Calculated properties

formula, symmetry, case, method, remark, result, experiment
B4Co3Fe4Pd, Amm2, shear strain of +5.4% between the [100] and [010] directions, PBEsol+DMFT, -, computed Eg 0.00 eV, -
HfSi4C4Sn, Cm, -3% biaxial strain in the (001) plane, GAM, -, atomic volume 13.0 Å³ per atom, -
Cl6CsI, R-3, "under biaxial strain of -4.5% in the (0001) plane, other dimensions fixed", r2SCAN, -, absorption edge at α = 10 μm⁻¹ 2.675 eV; reflectance R at λ = 589 nm 20.72 %; index of refraction n for 589 nm light 2.671; optical constant k at λ = 589 nm 0.000; index of refraction n for 193 nm light 0.821; optical constant k at λ = 193 nm 0.000, -
Al2Mg6Sr, P4/mmm, "under biaxial strain of +1.5% in the (001) plane, other dimensions fixed", rSCAN, doubtful, DOS near EF (about ±0.2 eV) 0.355 states/eV per atom, -
ordered Mg0.25Cd0.75TiBi, Amm2, -, PET-OMat-S (machine-learned potential), -, lowest zone-center optical phonon frequency (negative if imaginary) 37.54 cm^-1, -
Ta2Nb2TiN5, P-6m2, -, PBEsol, -, DOS near EF (about ±0.2 eV) 0.309 states/eV per atom, -
Ag2CuO4Ru, P2/m, -, HSE06, doubtful, largest atomic spin magnetic moment 1.574 μ_B, -
MgHg3S4, R3m, "+2.4% biaxial strain in the (0001) plane, other dimensions held", evGW0@r2SCAN, -, computed Eg 0.70 eV, -
CN3Ru2V2, Cmmm, -, LDA, -, DOS near EF (about ±0.2 eV) 0.883 states/eV per atom, -
CsIF, I4/mmm, -, EV93, -, effective mass of electrons 1.28 mₑ, -
Cu2Ta, Fd-3m, +1.6% biaxial strain parallel to (110), r2SCAN, -, atomic volume 13.7 Å³ per atom, -
CdGeO5Sc2, P3m1, in the unit cell of Sc2ZnGeO5, LDA, -, computed Eg 1.49 eV, -
CoFeNi4Pt2, P-4m2, -, PBEsol, -, atomic volume 11.8 Å³ per atom, -
PtTa2Te6, C2/m, -, HSE06+D3(BJ), -, computed Eg 0.00 eV, -
CaMgTi4O10, Amm2, +1% uniaxial strain along [001], DD-r2SCANH, -, computed Eg 6.13 eV, -
Ag12CuAu, Cmmm, -, r2SCAN, -, longest Au–neighbour distance in the first coordination sphere 2.881 angstrom, -
ordered MnIn0.5Al0.5, P4/mmm, -, optB86b-vdW, -, computed Eg 0.00 eV, -
ordered Ta0.5Nb0.5MnNi2, P4/mmm, -, PBEsol, -, DOS near EF (about ±0.2 eV) 0.701 states/eV per atom; spin polarization near the Fermi level -30.21 %; largest atomic spin magnetic moment 2.096 μ_B, -
N2SU2, P-3m1, -, r2SCAN-L, -, net magnetic moment μ 0.80 μB per atom, -
alpha-elemental boron, -, "ε_[11-20] = -0.8%, uniaxial", HSE06, doubtful: two programs disagree under PBEsol, effective mass of electrons 1.18 mₑ, "unstrained B (β-rhombohedral, R-3m): electron mass = 4.5 m_e"
Ag2S2SiTe2Zn, C2, -, PBEsol, -, optical transition energy (median) 4.083 eV, -
ordered Cd0.5Hg0.25Zn0.25Se0.25Te0.75, Pmm2, -, PBEsol, -, E_form -0.35 eV atom⁻¹, -
CaF6Li2Mg, R3, -, HSE06, -, computed Eg 9.70 eV, -
Al4LaSc, Pmma, -, SevenNet-l3i5 (machine-learned potential), -, atomic volume 20.6 Å³ per atom, -
CaSiZn, P63/mmc, "under biaxial strain of -2.25% in the (0001) plane, other dimensions fixed", HSE06, -, computed Eg 0.00 eV, -
BiSbSe2Te2, Cm, -, PBEsol, doubtful: the cell's symmetry or starting geometry may have kept it from a lower structure, lattice parameter a 16.38 angstrom; length of lattice vector b 4.244 angstrom; unit-cell edge length c 5.908 angstrom; crystallographic density Dx 6.418 g cm⁻³; avg. NN distance rNN 2.709 angstrom; minimum first-shell distance around Se 2.610 angstrom, -
CoFeNi2, I4/mmm, "under biaxial strain of +2.4% in the (001) plane, other dimensions fixed", AM05, -, net magnetic moment μ 1.44 μB per atom, -
CrF5Ti, Immm, -, TM, doubtful: it includes the strain energy of another functional's geometry, E_form -2.82 eV atom⁻¹, -
GaNaS2, I-42d, in the unit cell of AgGaS2, TASK, -, computed direct band gap 4.988 eV, -
CrGa, Fd-3m, in the unit cell of CrAl, r2SCAN+SOC, -, largest atomic spin magnetic moment 3.205 μ_B; magnitude of the largest atomic orbital magnetic moment 0.010 μ_B, -
CdHg3Te7Zn3, R3m, -1.2% biaxial strain parallel to (0001), r2SCAN, -, lattice parameter a 4.448 angstrom; unit-cell edge length c 78.29 angstrom; crystallographic density Dx 6.698 g cm⁻³; avg. NN distance rNN 2.719 angstrom; minimum first-shell distance around Cd 2.793 angstrom; longest Cd–neighbour distance in the first coordination sphere 2.814 angstrom, -
RuSiZr, Ima2, -, HSE06, -, atomic volume 15.6 Å³ per atom, RuSiZr (P-62m): volume = 15.78 Å³/atom (diffraction)